When MnFe$_4$Co$_2$ [Fmm2, orthorhombic] (+1.6% biaxial strain in the (001) plane) is calculated with GGA-PBE, the volume per atom is 12 Å³/atom.
We ran GGA-PBE on CdHgSTe [R3m, rhombohedral] (-3% biaxial strain in the (0001) plane) and found that its volume per atom is 30 Å³/atom.
We ran PET-OMat-S (machine-learned potential) on GeSiS$_4$ [I$\bar{4}$, tetragonal] (-1.5% uniaxial strain along [001]) and found that its strain energy E$_s$ is 0.274 meV/atom and its axial stress under uniaxial loading (tensile positive) is -0.261 GPa.
When YSc$_2$InN$_4$ [I$\bar{4}$m2, tetragonal] (+2.25% biaxial strain in the (001) plane) is calculated with GGA-PBEsol, the calculated band gap is 0.6 eV.
When wurtzite boron nitride (-0.8% biaxial strain in the (11-20) plane) is calculated with PET-OMAD-S (machine-learned potential), the volume per atom is 6 Å³/atom. As measured, unstrained BN (F-43m) has a volume of 5.91 Å³/atom (diffraction).
When LiFeP [P4/nmm, tetragonal] (+4.5% uniaxial strain along [110], other dimensions held) is calculated with PET-OMAD-S (machine-learned potential), the strain energy E$_s$ is 13.43 meV/atom and the axial stress under uniaxial loading (tensile positive) is 7.316 GPa.
We ran GGA-PBE on In$_3$Sn [Cmmm, orthorhombic] (-0.75% biaxial strain in the (010) plane) (remark: without LO-TO splitting) and found that its highest Γ-point phonon frequency is 108 cm-1.
We ran rSCAN on IrAl$_3$ [P6$_3$/mmc, hexagonal] (remark: doubtful: it includes the strain energy of another functional's geometry) and found that its formation energy from the elements is -0.8 eV/atom.
When α-silicon nitride [P31c, trigonal] (-3.6% biaxial strain in the (0001) plane, other dimensions held) is calculated with r²SCAN, the orientationally averaged electronic relative permittivity ε$_r$,∞ is 3.982. In the lab, unstrained Si3N4 (phase not stated) shows an electronic permittivity of 4.
When TiMoS$_4$ [P$\bar{6}$m2, hexagonal] is calculated with r2SCAN+rVV10, the calculated band gap is 0.0 eV.
We ran GGA-PBE on Nb2Co3Ag [R-3m] and found that its unit-cell edge length a is 4.854 Å, its c-axis length is 12.59 Å, its calculated density is 9.127 g/cm3, its avg. NN distance r$_{NN}$ is 2.576 Å, its d$_{min}$(Nb–first shell) is 2.826 Å and its distance from Nb to its farthest first-shell neighbor is 3.089 Å.
We ran r²SCAN on Hf3Ge [Pm-3n] (on the lattice of Nb3Ge) and found that its isotropic Poisson ratio (VRH) is 0.330, its longitudinal sound speed in the polycrystalline material is 4.612 km/s, its polycrystalline transverse sound velocity is 2.323 km/s and its θ$_D$ from the mean sound velocity is 301.4 K.
We ran GGA-PBEsol on Ni$_7$AuIn$_4$ [P$\bar{6}$m2, hexagonal] (at 8 GPa) and found that its DOS within ~0.4 eV of E$_F$ is 0.638 states/eV per atom.
We ran GGA-PBEsol on chalcopyrite LGSe and found that its elastic modulus C$_{13}$ is 34.19 GPa, its elastic modulus C$_{33}$ is 52.86 GPa, its elastic modulus C$_{44}$ is 26.37 GPa, its isotropic Poisson ratio (VRH) is 0.308, its longitudinal sound speed in the polycrystalline material is 3.810 km/s and its polycrystalline transverse sound velocity is 2.005 km/s.
We ran PBE+U on K$_2$MnZnF$_6$ [P4/mmm, tetragonal] and found that its volume per atom is 15 Å³/atom.
We ran PET-OMAD-S+D3(BJ) (machine-learned potential) on MgCd$_2$ZnSe$_4$ [Amm2, orthorhombic] (-3.6% uniaxial strain along [100]) and found that its strain energy E$_s$ is 5.004 meV/atom and its axial stress under uniaxial loading (tensile positive) is -1.772 GPa.